Simulation summary

r2SCAN+rVV10 run on HfCl (R-3m, no. 166) finished: V/N = 21.6 Å³ per atom
a hybrid's calculation of manganese's light (HSE06 ΔSCF on r2SCAN+U's structure, scaled to measurement) run on cubic MgZrF6 finished: E_em(Mn²⁺) = 2.16 eV